Task: estimate the r²SCAN+rVV10 result for a two-dimensional structure of monoclinic Bi₄Sb₂Te₉ [C2/m, no. 12] (number of layers: 2).
Answer: E_vac − E_CBM 4.4 eV

Task: estimate the optB88-vdW result for a two-dimensional structure of orthorhombic AgNO₂ (silver(I) nitrite) [Imm2, no. 44] (number of layers: 2).
Answer: calculated energy band gap 1.1 eV

Task: estimate the LDA result for V_Mg× (site 3 of 4) in trigonal MgZnO₂ [P3m1, no. 156] (supercell size: 48 atoms) (remark: doubtful: the moment doesn't fit the electron count, so bands are partly filled on this k-mesh).
Answer: net magnetic moment of the simulation cell (spin only) 1.673 Bohr magnetons and largest atomic spin magnetic moment 0.334 Bohr magnetons

Q: What does PET-OMat-S (machine-learned potential) give for orthorhombic HfTi₃Si₂Ge₂ [Fmmm, no. 69]?
A: The max. Γ phonon freq. (computed cell) is 364.0 cm^-1 and the alloy formation enthalpy from the Pmmm parent compounds Ti₂SiGe and Hf₂SiGe is 17.45 meV per atom.

Q: What does PBE give for orthorhombic Li₃AgAuF₅ [Imm2, no. 44] (remark: doubtful: it includes the strain energy of another functional's geometry)?
A: The alloy formation enthalpy from the Immm parent compounds Li₃Ag₂F₅ and Li₃Au₂F₅ is 23.91 meV per atom.

When bulk InP (F-43m) is measured, the band gap is 1.3 eV (300 K).
Q: What does PBE give for the (110) surface plane of InP (indium monophosphide) (8.3 Å thick layer)?
A: The calculated energy band gap is 1.3 eV.

Task: estimate the r²SCAN result for La_Ba (next to 3 S and 3 Se) in hexagonal Ba₃S₂Se [P6̄m2, no. 187] (x_La = 16.7%) (remark: doubtful: the moment doesn't fit the electron count, so bands are partly filled on this k-mesh).
Answer: net magnetic moment of the simulation cell (spin only) 0.500 Bohr magnetons and largest atomic spin magnetic moment 0.136 Bohr magnetons

Q: What does HSE06@PBE give for a two-dimensional structure of trigonal Sn₂GeSe₆ [P3̄1m, no. 162] (1 ML)?
A: The ionization energy is 6.3 eV.

Q: What does PBEsol give for Ge_Sn× in rhombohedral Zn₂SnGeO₆ [R3, no. 146] (40-atom cell, μ_i = μ_i(pure element)) (remark: doubtful: it includes the strain energy of another functional's geometry)?
A: The energy of formation is -1.0 eV.

Q: What does PBEsol give for SiAsPO7 [P21]?
A: The atomic volume is 10 Å3/atom.

Q: What does LDA give for a Cu2Sb-type manganese aluminum germanide(100) slab (7.7 Å thick layer)?
A: The net magnetization is 0.9 Bohr magnetons per atom.

When LaFeO3 (Pnma) is measured, the volume is 12.10 Å³/atom (50 K, diffraction).
Q: What does PBEsol give for rhombohedral LaFeO₃ (lanthanum iron oxide) [R3̄c, no. 167]?
A: The atomic volume is 11 Å3/atom.